First-principles data

In2Sb2S3Se3 [R3m] (-1% biaxial strain in the (0001) plane) was studied in rVV10, where its volume equals 25.6 Å³/atom. orthorhombic Cd3 Mg2 S4 Se1 [No. 44] (-0.75% biaxial strain in the (001) plane) was studied in r²SCAN, where its volume equals 24.8 Å³/atom. As measured, AgGaSe2 (I-42d) has a band gap of 1.83 eV (direct). Within MS-PBEl, trigonal AGSe [No. 156] is found to have a calculated band gap of 0.00 eV. SnSi3O8 [Pmmm] was studied in mBJ, where its calculated band gap equals 4.74 eV. Within LDA, Ge3C [C2/m] is found to have a formation energy of 0.43 eV/atom. Within DSH, monoclinic Mg1 Se4 Zn3 [No. 6] is found to have a calculated band gap of 3.29 eV. Experimentally, unstrained Cu2O (Pn-3m) has a volume of 12.96 Å³/atom (diffraction). cuprite copper(I) oxide (+3% biaxial strain in the (110) plane) was studied in PBEsol+U, where its volume equals 12.4 Å³/atom. Within r2SCAN+rVV10, tetragonal Cu3 In1 [No. 139] is found to have a density of states within about 0.2 eV of the Fermi level of 0.262 states/eV per atom and a mean Fermi velocity of 12.90 10⁵ m/s. Within r²SCAN, monoclinic C2 Ge3 Sn1 [No. 8] (at 4 GPa) (remark: without LO-TO splitting) is found to have a highest zone-center phonon of 995 cm-1. rhombohedral Hg2 S2 Te3 Zn3 [No. 160] (+0.5% biaxial strain in the (10-10) plane) was studied in Stillinger-Weber (force field) (remark: without LO-TO splitting), where its highest zone-center phonon equals 400 cm-1. monoclinic Bi4 Cl1 I3 Te4 [No. 8] was studied in HSE06+D3(BJ), where its calculated smallest direct gap equals 1.689 eV. orthorhombic Mg3 S1 Se1 Te1 [No. 44] was studied in mBEEF, where its calculated band gap equals 2.90 eV. LiCeS2 [R-3m] was studied in GGA-PBEsol, where its density of states within about 0.4 eV of the Fermi level equals 1.620 states/eV per atom, its spin polarisation near the Fermi level equals 80.67 %, its highest zone-centre vibration of the computed cell equals 262.6 cm⁻¹ and its largest spin moment on one atom equals 0.852 μB. Within r2SCAN+D3(BJ)+SOC, trigonal F1 H2 Li3 [No. 164] is found to have a calculated band gap of 5.01 eV. orthorhombic Lu1 P1 Pt1 [No. 38] was studied in optB88-vdW, where its density of states within about 0.4 eV of the Fermi level equals 0.366 states/eV per atom. orthorhombic Ir1 Ta1 Zn1 [No. 44] (on the lattice of TaIrAu) was studied in r²SCAN, where its lowest optical phonon at the zone centre (negative if imaginary) equals 79.41 cm⁻¹. Within r²SCAN, InGa2N2As [P3m1] (+1.2% biaxial strain in the (10-10) plane) is found to have a lowest optical phonon at the zone centre (negative if imaginary) of 61.92 cm⁻¹. Within r²SCAN, ScPtZn [I4mm] is found to have a density of 10.19 g/cm³, a mean distance to the nearest neighbour of 2.749 Å, a lattice constant a of 3.422 Å, a lattice constant c of 8.503 Å and a mean distance from the Zn site to its 10 nearest neighbours of 2.817 Å. Within PET-MAD-S 1.6+D3(BJ) (machine-learned potential), trigonal Bi2 Br2 S1 Te1 [No. 156] (on the lattice of Bi2STeCl2) (remark: without LO-TO splitting) is found to have a highest zone-center phonon of 253 cm-1. monoclinic Cd1 Cl1 Sb1 [No. 11] was studied in PET-OMAD-S+D3(BJ) (machine-learned potential), where its Poisson's ratio (Hill average) equals 0.310. HfZrSbN [P-6m2] was studied in MACE-MPA-0 (machine-learned potential), where its volume equals 17.1 Å³/atom. monoclinic Al1 In2 Sb3 [No. 8] was studied in HSE, where its density of states within about 0.2 eV of the Fermi level equals 0.353 states/eV per atom. monoclinic Au2 Bi1 Cs1 K3 Sb1 [No. 6] was studied in HSE, where its calculated band gap equals 1.20 eV. Within HISS, hexagonal Hf1 N6 Zr5 [No. 187] is found to have a volume of 11.8 Å³/atom.